Simulation summary

In3PAs2 (space group C222) | PBE0 | computed band gap 1.33 eV [expt.: In3PAs2 (alloy, F-43m): band gap 0.7 eV (0 K, transmission edge and photoluminescence)]
YAlN2 (space group P3m1) | GGA-PBE | mean electron effective mass 0.25 electron masses
Sr3ZrHfTiO9 (space group Amm2), +1.5% isotropic strain within the (100) plane | PET-OMAD-S (machine-learned potential) | energy relative to the unstrained cell 5.767 meV/atom | mean in-plane stress, positive in tension 4.538 GPa
AuIn intermetallic (space group Cm) | PET-OMAD-S (machine-learned potential) | volume 20.5 Å³ per atom